Formula & Space group & Method & Volume [Å³/atom] & measured \\
\hline
vacancy-ordered double perovskite Rb2HfCl6 & Fm-3m & DFT (r2SCAN) & 29.4 & - \\
tetragonal CoIn3 & P42/mnm & DFT (PBE) & 21.2 & volume 20.70 Å³/atom (diffraction) \\
monoclinic Te8Se & C2 & r²SCAN+rVV10 & 33.4 & - \\
triclinic Au(AsF6)F2 & P-1 & r²SCAN+rVV10 & 13.5 & - \\